Calculated properties

* Cd2Mn3Te5 (Cm, #8), indium incorporated on the manganese sublattice (site 3 of 3), 1-in-9 replacement: WC (remark: not the ground state) net spin moment of the cell 39.1 μB, largest spin moment on one atom 4.721 μB
* orthorhombic SnS (Pnma, #62): MS2 volume 24.0 Å³/atom [measured: volume = 24.54 Å³/atom (diffraction)]